AgAl<sub>3</sub> (C2/m)
functional: PW91
calculated band gap E<sub>g</sub>: 0.00 eV

MoTeSe, two-dimensional crystal
functional: HSE06@PBE
calculated band gap E<sub>g</sub>: 1.69 eV

wurtzite magnesium monoxide(11-20), 9.9 Å thick
functional: DFT (PBE)
calculated band gap E<sub>g</sub>: 3.11 eV
experiment: bulk MgO (Fm-3m): band gap 7.8 eV

vacancy-ordered double perovskite cesium hexabromoplatinate(IV) (Fm-3m), (110) surface, 15.0 Å thick
functional: PBE0@PBE
calculated band gap E<sub>g</sub>: 3.10 eV
experiment: bulk Cs2PtBr6 (Fm-3m): optical gap 1.88 eV (powder)

YTaMo4 (F-43m)
functional: r2SCAN meta-GGA
calculated band gap E<sub>g</sub>: 0.00 eV

barium zinc oxysulfide (BaZnOS) (Cmcm), (100) surface, 9.8 Å thick
functional: DFT (PBEsol)
calculated band gap E<sub>g</sub>: 2.01 eV
experiment: bulk BaZnOS (Cmcm): band gap 3.9 eV (powder, diffuse reflectance)

SnSi3 (Fmm2), (010) surface, 9.6 Å film, hydrogen-capped
functional: HSE06@PBE
calculated band gap E<sub>g</sub>: 1.26 eV

WMoSe<sub>4</sub> (Pmma), two-dimensional crystal, 4 layers thick
functional: HSE06 hybrid DFT
calculated band gap E<sub>g</sub>: 1.41 eV
experiment: Mo0.5W0.5Se2 (monolayer, P63/mmc): optical gap 1.57 eV (monolayer, 300 K, photoluminescence)

KNaTe (F-43m)
functional: HSE06 hybrid DFT
calculated band gap E<sub>g</sub>: 2.89 eV

MoW<sub>3</sub>Se<sub>2</sub>Te<sub>6</sub> (Pmm2)
functional: HSE06@PBE
calculated band gap E<sub>g</sub>: 1.11 eV

Na6O2BrCl (Fm-3m)
functional: HSE06@PBE
calculated band gap E<sub>g</sub>: 3.58 eV

low cristobalite (silicon(IV) oxide)
functional: HSE06@PBE
calculated band gap E<sub>g</sub>: 7.41 eV
experiment: SiO2 (amorphous, fused silica): band gap 9.0 eV (298 K)